When rock-salt CoO (-0.8% biaxial strain in the (110) plane) is calculated with rigid-ion Morse (force field) (remark: not the ground state), the cell volume per atom is 9 Å³/atom. Measurements on unstrained CoO (Fm-3m) find a volume of 9.71 Å³/atom (diffraction). When TaNbW2Ru4Co8 (I4mm, #107) is calculated with PBEsol, the calculated bandgap energy is 0.0 eV. We ran r2SCAN on Ti2VMo2 (R-3m) (at 2 GPa) and found that its length of lattice vector a is 4.408 Å, its unit-cell parameter c is 13.57 Å, its density is 7.388 g/cm^3, its mean nearest-neighbour distance is 2.642 Å, its minimum first-shell distance around V is 2.722 Å and its distance from V to its farthest first-shell neighbor is 3.064 Å. We ran rev-vdW-DF2 on SnTiS2Se2 (P-1, #2) (remark: doubtful: it relaxed to a cell whose proportions differ from the given one's by over 8%) and found that its cell volume per atom is 23 Å³/atom. When Ba2FeCuO4 (C2/m, #12) (at 4.5 GPa) is calculated with HSE06, the net magnetization is 0.0 Bohr magnetons per atom. When Lu5TiZn6 (Immm) is calculated with MACE-MPA-0 (machine-learned potential), the cell volume per atom is 20 Å³/atom. When Cd3S2Se (R3m, #160) is calculated with HSE12s, the calculated bandgap energy is 1.8 eV. When TaIr2In (P4/mmm, #123) is calculated with v2-sregTM, the DOS within ~0.2 eV of E_F is 0.745 states/eV per atom and the avg. Fermi velocity v_F is 3.976 10⁵ m/s. When Ga2AlBN4 (P-6m2, #187) is calculated with HSE06, the calculated minimum direct band gap is 2.313 eV. When Sb2Te3 (R-3m) is calculated with r²SCAN+D3(BJ), the length of lattice vector a is 4.300 Å, the unit-cell parameter c is 58.95 Å, the density is 6.612 g/cm^3, the mean nearest-neighbour distance is 3.037 Å, the minimum first-shell distance around Sb is 3.011 Å and the distance from Sb to its farthest first-shell neighbor is 3.153 Å. In experiments on Sb2Te3 (rhombohedral, R-3m), the density is 6.52 g/cm³ (298 K). We ran LDA on CsCl-type CuZr (remark: doubtful: it includes the strain energy of another functional's geometry) and found that its E_f is -0.1 eV/atom. When W3CAs (Cmcm) is calculated with HSE06, the calculated bandgap energy is 0.0 eV. We ran r2SCAN on CsK2Au3Sb2 (R-3m, #166) and found that its E_f is -0.6 eV/atom. When Ni9BiSb2O3 (P-3m1, #164) (+3.6% shear strain between [0001] and [1-100]) is calculated with r2SCAN, the DOS within ~0.4 eV of E_F is 0.677 states/eV per atom, the energy relative to the unstrained structure is 1.432 meV/atom and the shear stress σ_s is 0.954 GPa. We ran PBEsol on Rb2BaZn2S4 (P-1) (P-1 order with 25% unlike pairs) (remark: doubtful: it relaxed to a cell whose proportions differ from the given one's by over 8%) and found that its cell volume per atom is 29 Å³/atom. We ran PBEsol on wurtzite CdSe (P63mc) and found that its directional harmonic mean hole mass ⟨1/m_h*⟩⁻¹ is 0.175 m0. In experiments on it, the hole mass is 0.6 m_e. We ran PET-OMAD-S (machine-learned potential) on Sc3Pd2Sn4 (P-6, #174) and found that its cell volume per atom is 21 Å³/atom. When Ba4Au2AsP (P2/m, #10) is calculated with PBE0-1/3, the calculated minimum direct band gap is 2.070 eV. We ran PET-OMat-S (machine-learned potential) on Ac2S2Te (P-3m1) and found that its cell volume per atom is 34 Å³/atom. We ran LDA on VBr3 (C2/m, #12) (no spin) (remark: doubtful: it includes the strain energy of another functional's geometry) and found that its ΔE with respect to the FM-initialized state is 111.4 meV per V atom. When TiNb2WCo2 (I4mm, #107) (+3% biaxial strain in the (001) plane, other dimensions held) is calculated with HSE06, the DOS within ~0.4 eV of E_F is 0.732 states/eV per atom, the energy relative to the unstrained structure is 41.56 meV/atom and the half-trace of the in-plane stress tensor (compression negative) is 14.25 GPa. We ran r²SCAN+D3(BJ) on CdPO2F (P21/m, #11) and found that its cell volume per atom is 14 Å³/atom. We ran r2SCAN on Ru4Cu5Al3 (P3m1) and found that its DOS within ~0.4 eV of E_F is 0.627 states/eV per atom. We ran HSE06 on HfNbInC (P-3m1, #164) and found that its lowest Γ-point phonon frequency excluding acoustic modes (imaginary reported as negative) is 59.27 cm^-1.